At the r²SCAN+D3(BJ)-ATM level, monoclinic C26H16O2 in No. 14 shows a volume of 9.7 Å³/atom. In experiments on it, the volume is 10.26 Å³/atom (296 K, diffraction).

At the DFT-LDA level, triclinic C16H4F6P2Se2 in No. 2 (at 1.5 GPa) shows a mean electron effective mass of 3.77 m_e.

At the r²SCAN level, tetragonal Pt4NiCd in No. 123 (remark: doubtful) shows a net magnetic moment of 0.30 μB/atom.

According to r²SCAN, tetragonal ScIrSi3 in No. 107 has a density of states within about 0.2 eV of the Fermi level of 0.281 states/eV per atom.

At the HSE level, MgZnC in F-43m shows a lattice constant a of 5.261 Å, a density of 4.638 g/cm³ and a mean distance to the nearest neighbour of 2.278 Å.

At the GGA-PBEsol level, HHgOF in Pmn21 (on the lattice of HCdOF) shows a calculated band gap of 0.25 eV.

According to WC, TiCrIrZn in F-43m (-1% uniaxial strain along [001]) has a density of states within about 0.2 eV of the Fermi level of 0.265 states/eV per atom, a mean Fermi velocity of 2.217 10⁵ m/s, a spin polarisation near the Fermi level of -69.00 %, a largest spin moment on one atom of 2.622 μB, a magnetocrystalline anisotropy (positive for an easy axis) of -0.036 meV/atom and a magnetocrystalline anisotropy per volume (positive for an easy axis) of -0.420 MJ/m³.

At the r²SCAN+D3(BJ) level, C7H6N4S in P-1 shows a lowest optical phonon at the zone centre (negative if imaginary) of 48.39 cm⁻¹.

According to DFT-LDA, triclinic C6H4ClP3 in No. 2 (remark: doubtful: it includes the strain energy of another functional's geometry) has a formation energy of 0.22 eV/atom.

According to r²SCAN, hexagonal ZrIrSi in No. 189 has a lattice constant a of 6.459 Å, a lattice constant c of 3.977 Å, a density of 10.80 g/cm³, a mean distance to the nearest neighbour of 2.577 Å and a shortest distance from Ir to another atom of 2.478 Å.

According to vdW-DF-C09, tetragonal Ti5In4 in No. 139 (+4.5% shear strain between [100] and [001]) has a calculated band gap of 0.00 eV.

According to r²SCAN, Ba3SrNb2O9 in P-3m1 (remark: doubtful) has a mean electron effective mass of 0.93 m_e.

At the CHGNet 0.3.0 (machine-learned potential) level, MgMnRu2 in R-3m shows a volume of 13.9 Å³/atom.

At the WC level, tetragonal Cs3O4F in No. 139 (on the lattice of Rb3O4F) shows a density of states within about 0.2 eV of the Fermi level of 1.105 states/eV per atom.

At the GGA-PBEsol level, orthorhombic Rb2PdO2 in No. 71 shows a mean electron effective mass of 1.84 m_e.

According to HSE, BaPbTa2O6 in P4/mmm has a density of states within about 0.2 eV of the Fermi level of 0.213 states/eV per atom.

At the HSE level, trigonal MgHg2Te3 in No. 164 shows a calculated band gap of 0.00 eV.

According to GGA-PBEsol, monoclinic Ag5Se2Cl in No. 12 (remark: doubtful: it relaxed to a cell whose proportions differ from the given one's by over 8%) has a mean electron effective mass of 0.22 m_e.

At the r²SCAN level, a nanosheet of vanadium oxymonochloride (VOCl) (+4.8% biaxial strain in its plane) shows an electron affinity of 5.77 eV.

According to HSE, orthorhombic GaAl3P2As2 in No. 35 has a density of 3.480 g/cm³ and a mean distance to the nearest neighbour of 2.398 Å.

According to CHGNet 0.3.0 (machine-learned potential), orthorhombic Ca2PtAu in No. 38 (remark: without LO-TO splitting) has a highest zone-center phonon frequency of 157 cm-1.

According to GGA-PBEsol, hexagonal V5Ge3 in No. 193 (+2% uniaxial strain along [1-100], other dimensions held) has a net magnetic moment of 0.12 μB/atom.

According to r²SCAN, indium monophosphide (InP) (+6.75% shear strain between [001] and [110]) has a calculated band gap of 0.75 eV. In the lab, unstrained InP (F-43m) shows a band gap of 1.41 eV (direct).

According to DFT-LDA, MgCu2SnS4 in P-42m has a hole mass (harmonic mean over directions) of 0.302 m_e.

At the r²SCAN level, rock-salt gallium monotelluride in No. 225 shows a volume of 25.2 Å³/atom. Experimentally, GaTe (C2/m) has a volume of 29.94 Å³/atom (diffraction).

At the GGA-PBEsol level, monoclinic scandium digermanide (ScGe2) in No. 12 shows a density of 5.422 g/cm³, a mean distance to the nearest neighbour of 2.508 Å, a lattice constant a of 5.423 Å, a lattice constant b of 5.423 Å, a lattice constant c of 7.924 Å and a β of the conventional cell of 90.11 °.

According to DFT-LDA, cubic GeTe in Fm-3m (at 2 GPa) has a density of states within about 0.2 eV of the Fermi level of 0.045 states/eV per atom, a shear modulus (Hill average) of 51.05 GPa, a Young's modulus (Hill average) of 122.6 GPa, an elastic constant C11 of 209.4 GPa, an elastic constant C12 of -2.17 GPa and an elastic constant C44 of 29.85 GPa. In the lab, GeTe (R3m) at ambient pressure shows a shear modulus of 20 GPa (resonant ultrasound spectroscopy at room temperature). In the lab, GeTe (rhombohedral, R3m) at ambient pressure shows a Young's modulus of 58.5 GPa (ceramic, 300 K, derived from ultrasonic sound velocities).

According to TM, orthorhombic MoTlOF2 in No. 74 (C2/m order) (remark: doubtful: it includes the strain energy of another functional's geometry) has an energy relative to the P4/mmm order of -36.84 meV/atom.

According to r²SCAN, rhombohedral antimony tritelluride (Sb2Te3) in No. 167 (+2% uniaxial strain along [1-100], other dimensions held) has a calculated band gap of 0.00 eV. Experimentally, unstrained Sb2Te3 (R-3m) has a band gap of 0.3 eV (300 K).

According to PET-MAD-S 1.6 (machine-learned potential), orthorhombic NbV2Ge in No. 40 has a volume of 14.6 Å³/atom.

According to DFT-LDA, monoclinic C5FeSe5 in No. 15 (+2% biaxial strain in the (100) plane) has a calculated band gap of 1.57 eV.

According to HSE, super-tetragonal bismuth iron oxide (-1.2% uniaxial strain along [110]) has a calculated band gap of 3.01 eV.